Calculated properties

- GdPd5PtBi (P4/mmm): r2SCAN density 13.08 g/cm³, energy above competing phases 60 meV/atom, cohesive energy 4.58 eV/atom, states at Fermi level 0.25 per eV per atom
- LuZnFeO4 (R3m): r²SCAN+U magnetic moment 0.00 μB per atom
- Li5BiI2 (P63mc): r²SCAN+rVV10 formation energy -0.95 eV per atom
- silver mercury iodide (I-4): r2SCAN volume 38.2 Å³ per atom; vs experimental value: volume = 36.01 Å³/atom (diffraction)
- NiBrCl (R3m): PBE volume 25.3 Å³ per atom
- MgSb2O4 (P42/mbc): r²SCAN+rVV10 formation energy -1.95 eV per atom
- LiYSe2 (R-3m): r2SCAN density 4.54 g/cm³, energy above competing phases -51 meV/atom, cohesive energy 4.65 eV/atom
- MnTcBr6 (P312): r²SCAN+U volume 26.8 Å³ per atom
- KAs4O6I (P6/mmm): PBE formation energy -1.28 eV per atom
- ordered Cs0.5K0.5Sn (C2/c): r2SCAN volume 45.5 Å³ per atom
- VBrCl2 (C2/m): PBE largest atomic moment 1.76 μB, magnetisation 0.19 T, size of the spin polarisation at Fermi level 100 %, lead of parallel spins over the best other order 0.0 meV per magnetic atom
- LuMgSn (I4/mmm): r2SCAN magnetic moment 0.00 μB per atom